First-principles data

[derived from a Pourbaix diagram (r2SCAN+U, with tabulated energies of ions and oxides)] cobalt metastannate (#148): largest driving force per Co atom to decompose in water at pH 0 from 1.23 to 1.8 V = 1.28 eV